First-principles data

PBEsol gives Hf₂TaC₃ (P3̄m1) a mass per unit volume of 13.53 g/cm3, a ⟨dNN⟩ of 2.260 Å, a unit-cell edge length a of 3.213 Å, a lattice parameter c of 7.882 Å and an average distance from the Hf site to its 6 nearest neighbors of 2.291 Å.
PBE gives GeHf₂O₆ (C222) a mass per unit volume of 4.372 g/cm3, a ⟨dNN⟩ of 1.840 Å, a unit-cell edge length a of 6.039 Å, a unit cell dimension b of 10.12 Å, a lattice parameter c of 6.531 Å and an average distance from the Hf site to its 4 nearest neighbors of 1.944 Å.
PBEsol gives InPt₂Sb (Pmn2₁) a mass per unit volume of 13.54 g/cm3, a ⟨dNN⟩ of 2.679 Å, a unit-cell edge length a of 3.957 Å, a unit cell dimension b of 6.194 Å, a lattice parameter c of 6.271 Å and an average distance from the Sb site to its 6 nearest neighbors of 2.720 Å.
r2SCAN gives Zn₂Mg₂S₃Se (P1) (P1 order with 67% unlike pairs) a mass per unit volume of 3.369 g/cm3, a ⟨dNN⟩ of 2.386 Å, a unit-cell edge length a of 6.859 Å, a unit cell dimension b of 7.893 Å and a lattice parameter c of 7.913 Å.
r2SCAN+D3(BJ) gives MgSn₅O₆ (P4mm) a mass per unit volume of 5.711 g/cm3, a ⟨dNN⟩ of 2.154 Å, a unit-cell edge length a of 3.820 Å, a lattice parameter c of 14.23 Å and an average distance from the Mg site to its 4 nearest neighbors of 1.962 Å.
PBEsol predicts that rock-salt TiN (Fm-3m) has a mass per unit volume of 5.523 g/cm3, a ⟨dNN⟩ of 2.103 Å, a unit-cell edge length a of 4.206 Å and an average distance from the Ti site to its 6 nearest neighbors of 2.103 Å. As measured, it has a density of 5.39 g/cm³ (cubic, 298 K, from lattice constants) and a = 4.24 Å (rock salt, 300 K).
PBEsol predicts that Cu (copper) (Fd3̄m) has a mass per unit volume of 8.759 g/cm3, a ⟨dNN⟩ of 2.472 Å, a unit-cell edge length a of 6.613 Å and an average distance from the Cu site to the atoms in its nearest-neighbour shell of 2.586 Å. As measured, Cu (Fm-3m) has a density of 8960 kg/m³ (at STP).
PBEsol predicts that GaAl2As3 (I-4m2) has a mass per unit volume of 4.217 g/cm3, a ⟨dNN⟩ of 2.458 Å, a unit-cell edge length a of 4.019 Å, a lattice parameter c of 16.99 Å and an average distance from the As site to its 4 nearest neighbors of 2.458 Å.
PBE gives Hf2VCN2 (P3m1) a mass per unit volume of 11.29 g/cm3, a ⟨dNN⟩ of 2.181 Å, a unit-cell edge length a of 3.175 Å, a lattice parameter c of 7.548 Å and an average distance from the V site to its 6 nearest neighbors of 2.178 Å.
PBEsol gives Mn₂LaGe₂ (I4/mmm) (spins alternating (110) planes) a mass per unit volume of 7.427 g/cm3 and a ⟨dNN⟩ of 2.567 Å.
PBE predicts that ScAgSe₂ (I4₁/amd) has a mass per unit volume of 5.684 g/cm3, a ⟨dNN⟩ of 2.717 Å, a unit-cell edge length a of 5.482 Å, a lattice parameter c of 12.09 Å and a minimum Ag–neighbor distance d_min of 2.759 Å. Experiment gives ScAgSe2 (orthorhombic, AgErSe2 type, P212121) a density of 5.33 g/cm³ (X-ray density).
PBE gives SnTiPbSrO₆ (P4₂/mmc) a mass per unit volume of 7.026 g/cm3, a ⟨dNN⟩ of 2.160 Å, a unit-cell edge length a of 5.701 Å and a lattice parameter c of 8.108 Å.
PBE gives RuZrSr₂O₆ (I4/m) a mass per unit volume of 5.809 g/cm3, a ⟨dNN⟩ of 2.136 Å, a unit-cell edge length a of 5.699 Å, a lattice parameter c of 8.161 Å and an average distance from the Ru site to its 6 nearest neighbors of 1.998 Å.
PBEsol predicts that ilmenite-type zinc metatitanate has a mass per unit volume of 5.218 g/cm3, a ⟨dNN⟩ of 1.902 Å, a unit-cell edge length a of 5.068 Å, a lattice parameter c of 13.84 Å and a minimum Zn–neighbor distance d_min of 2.018 Å. Experimentally, it has a density of 5.12 g/cm³ (298 K) and a = 5.08, c = 13.933 Å (ilmenite).
r2SCAN predicts that rock salt yttrium mononitride (+0.8% biaxial strain in the (001) plane) has a mass per unit volume of 5.755 g/cm3, a ⟨dNN⟩ of 2.438 Å, a min. N–1NN distance of 2.438 Å, a distance from N to its farthest first-shell neighbor of 2.468 Å and a strain component in the direction normal to (001) of -0.409 %. Measurements on unstrained YN (cubic, Fm-3m) find a density of 5.9 g/cm³ (theoretical (fully dense) density).
PBEsol predicts that WNbMo2 (Imm2) has a mass per unit volume of 12.24 g/cm3, a ⟨dNN⟩ of 2.730 Å, a unit-cell edge length a of 3.164 Å, a unit cell dimension b of 4.474 Å, a lattice parameter c of 8.987 Å and an average distance from the W site to its 14 nearest neighbors of 2.926 Å.